Calculated properties

MgGaAlTe4 [I-4] by r2SCAN => modulus of elasticity in shear 17 GPa, Young's modulus 43 GPa
zincochromite (ZnCr2O4) by HSE06 => mean atomic volume 10.3 Å³/atom [measured: volume = 10.32 Å³/atom (298 K, diffraction)]
Ag3CoF6 [P21/c] by r²SCAN+U => mean atomic volume 13.7 Å³/atom
valentinite (Sb2O3), (100) surface by r2SCAN => surface formation energy 0.12 J/m²
L12 Fe3Pt, (100) surface by r2SCAN => surface formation energy 2.33 J/m²
monoclinic TlSeS [#15], (010) surface by r²SCAN+rVV10 => surface formation energy 0.23 J/m²
cubic AlTi4Se4S4 [#216] by r2SCAN => magnetisation μ_0M computed with the r²SCAN functional 0.00 T
monoclinic NaLiV2O6 [#15], (20-1) surface by r2SCAN => surface formation energy 0.45 J/m²
monoclinic Ba2Sr(BO3)2 [#12], (11-2) surface by r2SCAN => surface formation energy 0.45 J/m²
hexagonal K6MgTe4 [#186] by r²SCAN+rVV10 => mean atomic volume 39.4 Å³/atom
tetragonal FeCo3Al2 [#123], (103) surface by r2SCAN => E_vac − EF 4.89 eV
hexagonal SnNbSe2 [#187] by r2SCAN => magnetization M 0.00 μB per atom